r²SCAN run on Ba2CaRuS6 (No. 87) finished: atomic volume = 24.0 Å³ per atom
PBEsol run on Sc3Sb (Pm-3n) finished: atomic volume = 21.9 Å³ per atom
LDA run on In2Al3P4As (No. 160) finished: atomic volume = 22.4 Å³ per atom
HSEsol run on AgTaSe3 (Cmcm) finished: atomic volume = 20.7 Å³ per atom
PBE0 run on Al5Sb3Se3 (No. 25) finished: atomic volume = 28.4 Å³ per atom
SevenNet-l3i5 (machine-learned potential) run on CuNiSn4 (No. 166) finished: atomic volume = 22.0 Å³ per atom
PET-OMAD-S (machine-learned potential) run on Ta2GaGe (No. 160) finished: atomic volume = 16.5 Å³ per atom
HSE06 run on RuPb (No. 221) finished: atomic volume = 17.8 Å³ per atom
PBEsol run on SrCaAg2P2 (P-3m1) finished: atomic volume = 21.3 Å³ per atom
r²SCAN+SOC run on Au2GeSe2Te (No. 44) finished: atomic volume = 26.9 Å³ per atom
MACE-MPA-0 (machine-learned potential) run on ScTiP (No. 129) finished: atomic volume = 16.4 Å³ per atom
PBEsol run on Mg3BN3 (P4/mmm) finished: atomic volume = 10.7 Å³ per atom [measured: Mg3BN3 (P63/mmc): volume 12.46 Å³/atom (diffraction)]